First-principles data

| formula | space group | system | measured | functional | remark | result |
|---|---|---|---|---|---|---|
| O3-LiNiO₂ | - | ε_biax = -1.5% in the (0001) plane | - | GGA-PBEsol | doubtful: the average over energy may be far from the value at the Fermi level itself, and can even change the other way | density of states within about 0.2 eV of the Fermi energy 0.607 states/eV per atom |
| Sb₂SeTe₂ | - | free-standing 2D crystal | - | LDA | - | ionization energy 5.2 eV |
| ZrTiO₄ | P4̄m2 | - | ZrTiO4 (alloy, Pbcn): band gap 3.65 eV (diffuse reflectance at room temperature) | GW (G0W0 from LDA) | - | computed direct band gap 3.922 eV |
| Mg₂Cu₂SiGeO₈ | Imm2 | - | - | GGA-PBE | - | magnetic moment per atom 0.1 μB per atom |
| NaLuO2 | I41/amd | +2.25% biaxial strain in the (001) plane | - | optB88-vdW | - | elastic strain energy 10.71 meV atom⁻¹; average in-plane normal stress (+ tensile, − compressive) 5.623 GPa |
| InGa3O6 | Cm | +2.4% uniaxial strain along [001] | (In0.25Ga0.75)2O3 (alloy): band gap 4.55 eV (PLD film) | HSE06@PBE | - | computed band gap Eg 3.2 eV |
| orthorhombic Co₂Si | - | - | - | SCAN | - | density of states within about 0.4 eV of the Fermi energy 0.582 states/eV per atom; near-EF spin polarization -24.87 %; maximum spin magnetic moment on a single atom 1.023 μB |
| GaTe | P6₃mc | - | GaTe (monoclinic, C2/m): density 5.44 g/cm³ | PBE+D3(BJ) | - | density 5.471 g cm⁻³; average nearest-neighbor distance 2.560 angstrom; cell length a 4.081 angstrom; lattice parameter c 33.21 angstrom; Te-site bond length averaged over the 3 nearest neighbours 2.679 angstrom |
| Al₄Se₃S | P6̄m2 | - | - | PET-MAD-S 1.6+D3(BJ) (machine-learned potential) | without LO-TO splitting | highest Γ-point phonon frequency 458 cm-1 |
| SrAl2ZrO6 | P4/mmm | - | - | GGA-PBEsol | - | electron effective mass 0.59 m₀ |
| LiAgIn₂Se₄ | I4̄ | - | - | PBE+D3 | - | mh* (harmonic average over directions) 0.290 m₀; Voigt–Reuss–Hill shear modulus 13.28 GPa; Hill Young's modulus EH 36.08 GPa; stiffness matrix element C11 51.49 GPa; stiffness matrix element C12 36.63 GPa |
| GeSi₇ | P3m1 | - | - | GGA-PBEsol | - | mean atomic volume 20 Å³/atom |
| PdBrCl | Cc | +1% uniaxial strain parallel to [100] | - | rev-vdW-DF2 | - | mean atomic volume 25 Å³/atom |
| HfZrSe₄ | - | free-standing 2D crystal, +3% uniaxial strain along the shortest lattice vector | - | rVV10 | - | electron effective mass 0.30 m₀ |
| MgIn | R3̄m | - | MgIn (P4/mmm): volume 23.03 Å³/atom (diffraction) | MACE-MPA-0 (machine-learned potential) | - | mean atomic volume 24 Å³/atom |
| paraelectric LiNbO3 | R-3c | at 9 GPa | LiNbO3 (ferroelectric, congruent, R3c) at ambient pressure: optical gap 3.94 eV (UV-VIS absorption) | HSE06@PBE | - | computed band gap Eg 4.7 eV |